HSE06 predicts that Ca2(O2)Cl2 (space group P-3m1) has a theoretical energy gap of 5.55 eV.
r²SCAN+rVV10 predicts that Ta3C2 (space group R-3m) has a theoretical energy gap of 0.00 eV.
HSE06 gives Gd2CoIrB4 (space group Pmn21) a theoretical energy gap of 0.28 eV.
HSE06 gives ZnGaAlO4 (space group Imma) a theoretical energy gap of 5.10 eV.
G0W0 with spin-orbit coupling predicts that AgScSe2 (space group R3m) has a theoretical energy gap of 1.90 eV.
In the lab, Cu2S (phase not stated) shows a band gap of 1.2 eV (0 K). HSE06 gives Cu2S (space group P43212) a theoretical energy gap of 1.47 eV.
r2SCAN gives MgOsB2 (space group Pnma) a theoretical energy gap of 0.00 eV.
HSE06 gives GeB3 (space group Imma) a theoretical energy gap of 2.33 eV.
HSE06 gives Ba6Gd2Te3O18 (space group P-3) a theoretical energy gap of 4.61 eV.
r2SCAN gives Ni2Te (space group P63/mmc) a theoretical energy gap of 0.00 eV.
r2SCAN predicts that Li2VO2 (space group P-3m1) has a theoretical energy gap of 2.44 eV.
In the lab, SbSiTe3 (R-3) shows a band gap of 0.6 eV (powder, optical absorption edge). HSE06+D3 predicts that SbSiTe3 (space group R-3) has a theoretical energy gap of 0.71 eV.